Computed values

According to HSE06+D3, Ruddlesden-Popper TiSr2O4 has a maximum phonon frequency at Γ with the non-analytical term correction of 768 cm-1.

Experimentally, MnO (Fm-3m) has an ordered moment of 4.79 μB (for Mn). At the LAK level, rock-salt MnO (space group Fm-3m, #225) shows a spin contribution to the Mn magnetic moment of 4.24 Bohr magnetons.

In experiments on ZnY2BaO5 (Pnma), the static permittivity is 15.4 (ceramic, microwave frequency). At the r2SCAN+D4 level, ZnY2BaO5 (space group Pnma, #62) shows a static dielectric constant κ of 18.9.

In the lab, MnS (F-43m) shows an ordered moment of 5 μB (β, zinc blende, for Mn). According to MS2, β-MnS has a spin contribution to the Mn magnetic moment of 4.07 Bohr magnetons.

Measurements on SnCaO3 (Pnma) find a shear modulus of 89.3 GPa (powder, ultrasonic interferometry). At the revPBE level, SnCaO3 (space group Pnma, #62) shows a polycrystalline shear modulus G of 74.8 GPa, an E_iso of 189 GPa, an isotropic Poisson's ratio of 0.265, a C11 of 251 GPa, a C12 of 81.0 GPa and a C13 of 91.9 GPa.

Measurements on CdS (P63mc) find a shear modulus of 15 GPa and a Young's modulus of 42 GPa. Measurements on CdS (hexagonal, P63mc) find a Poisson's ratio of 0.38 (293 K, polycrystal average from single-crystal data). At the BLYP level, zinc-blende CdS (space group F-43m) shows a polycrystalline shear modulus G of 17.8 GPa, an E_iso of 47.5 GPa, an isotropic Poisson's ratio of 0.329, a C11 of 60.2 GPa, a C12 of 39.4 GPa and a C13 of 39.4 GPa.

As measured, CuFeO2 (R-3m) has a = 3.04, c = 17.12 Å (F5_1 type). According to BLYP, delafossite CuFeO2 (space group R-3m) has a lattice constant a of 3.111 Å and a c of 17.273 Å.

In the lab, KI (Fm-3m) shows a static permittivity of 5.1 (table mostly at 300 K). At the PBE+D3 level, B1 KI shows a static dielectric constant κ of 5.1.

At the r2SCAN level, LaPdBi (space group F-43m) shows a crystal cohesive energy of 4.53 eV per atom.

Experiment gives W2ZrO8 (P213) a band gap of 4.0 eV. According to B3LYP, alpha-W2ZrO8 (on the r2SCAN structure) has a computed lowest direct bandgap of 5.59 eV.

As measured, NiTi (P21/m) has a volume of 13.64 Å³/atom (diffraction). According to RPBE, CsCl-type NiTi has a cell volume per atom of 14.0 Å3/atom.

Measurements on IrNb3 (Pm-3n) find a = 5.135 Å (experimental value quoted from ICSD 640833). According to PBE, A15 IrNb3 has a lattice constant a of 5.164 Å.